[r2SCAN meta-GGA] cubic silver oxide: cell parameter a = 4.754 angstrom [observed: a = 4.73 Å (cuprite type)]
[DFT (PBE)] GaAl2As3, (100) film, about 10 Å thick ({110} on the underlying cubic axes): cell parameter a = 5.740 angstrom, b-axis length = 12.19 angstrom, mean nearest-neighbor separation = 2.467 angstrom, z_max − z_min of the atomic positions = 8.587 angstrom
[DFT (PBE)] Pd5La [#191]: cell parameter a = 5.381 angstrom, c = 4.506 angstrom [observed: a = 5.3, c = 4.431 Å (diffraction)]
[r2SCAN+D3(BJ)] Mo3TaS8 [#187], N_S defect (site 4 of 4), 4.17% N: cell parameter a = 3.199 angstrom, c = 24.61 angstrom, ⟨d⟩ from the doped site to its 3 NNs = 2.017 angstrom, change in average atomic volume = -0.554 %
[rVV10] SnGeF4 [P21]: cell parameter a = 5.335 angstrom, b-axis length = 4.605 angstrom, c = 8.041 angstrom, ρ_calc = 4.495 g/cc, mean nearest-neighbor separation = 2.031 angstrom, lattice angle β of the conventional cell = 90.23 °
[r2SCAN meta-GGA] SnSi3 [#156], Ga_Sn defect, 1 in 9: cell parameter a = 3.995 angstrom, c = 6.683 angstrom, ⟨d⟩ from the doped site to its 4 NNs = 2.396 angstrom, change in average atomic volume = -1.595 %
[DFT (PBE)] MnBi (manganese bismuth), (10-10)-oriented film, about 11 Å thick: cell parameter a = 4.305 angstrom, b-axis length = 5.729 angstrom, mean nearest-neighbor separation = 2.819 angstrom, z_max − z_min of the atomic positions = 9.963 angstrom
[r2SCAN meta-GGA] Al3GaSb4 [#160], Ge_Sb defect (site 1 of 4), 1 in 16: cell parameter a = 4.338 angstrom, c = 42.68 angstrom, ⟨d⟩ from the doped site to its 4 NNs = 2.485 angstrom, change in average atomic volume = -1.409 %